r2SCAN predicts that Sr10MnRu4O20 (strontium manganese ruthenium oxide) (I4/mmm, #139) has a bulk modulus B of 142 GPa.

r2SCAN predicts that the Mn-Pt compound MnPt4 (Cmmm, #65) has a bulk modulus B of 236 GPa.

r2SCAN predicts that FeCoSi (iron cobalt silicide) (Pnma, #62) has a bulk modulus B of 198 GPa.

r2SCAN gives CInTi2 MAX phase a bulk modulus B of 138 GPa. In experiments on CInTi2 (P63/mmc), the bulk modulus is 148 GPa (211 MAX phase, hexagonal, powder, 300 K, high-pressure synchrotron XRD in DAC).

r2SCAN predicts that GeLi2MgTe4 (I-4, #82) has a bulk modulus B of 27 GPa.

r2SCAN predicts that half-Heusler PdSnZr has a bulk modulus B of 129 GPa.

r2SCAN gives orthorhombic O3SrTc a bulk modulus B of 187 GPa.

r2SCAN gives Hf3RuRh4 (Pbam) a bulk modulus B of 211 GPa.

r2SCAN+rVV10 predicts that Ca4H5N (P-3m1, #164) has a bulk modulus B of 46 GPa.

r2SCAN+rVV10 predicts that CdMnTe2 (cadmium manganese telluride) (R3m, #160) has a bulk modulus B of 42 GPa. As measured, Cd0.5Mn0.5Te (alloy, zincblende, F-43m) has a bulk modulus of 40 GPa (ultrasonic).

r2SCAN predicts that CaSn(BO3)2 (R-3) has a bulk modulus B of 129 GPa.

r2SCAN predicts that LiCaAlN2 (P21/c) has a bulk modulus B of 118 GPa.

r2SCAN gives aluminium arsenate (I-4, #82) a bulk modulus B of 23 GPa. In experiments on AlAsO4 (low-quartz type, P3121), the bulk modulus is 36 GPa (single crystal, single-crystal X-ray diffraction in diamond-anvil cell).

r2SCAN predicts that MnCo5Ga2 (I4/mmm) has a bulk modulus B of 190 GPa.

r2SCAN gives the La-Ni-Ga compound La2NiGa (P2_1/m, #11) a bulk modulus B of 57 GPa.

r2SCAN gives Cd2TiO4 (cadmium titanium oxide) (P4_322, #95) a bulk modulus B of 147 GPa.

r2SCAN+rVV10 gives Ruddlesden-Popper Sr2TiO4 (I4/mmm) a bulk modulus B of 144 GPa.

r2SCAN+U gives B2GeNi5O10 (Pmc2_1, #26) a bulk modulus B of 185 GPa.

r2SCAN+rVV10 gives Ba3Sc4O9 (barium scandium oxide) (R-3m, #166) a bulk modulus B of 135 GPa.

r2SCAN gives Ta2V2C3 (tantalum vanadium carbide) (C2/m, #12) a bulk modulus B of 249 GPa.

r2SCAN gives delafossite copper indium oxide a bulk modulus B of 140 GPa.

r2SCAN+rVV10 gives LiBH3 (C2/m) a bulk modulus B of 34 GPa.

r2SCAN predicts that Sb3Te6Y (P2_1/m, #11) has a bulk modulus B of 22 GPa.

r2SCAN predicts that calcium magnesium oxide (Pmmn, #59) has a bulk modulus B of 136 GPa.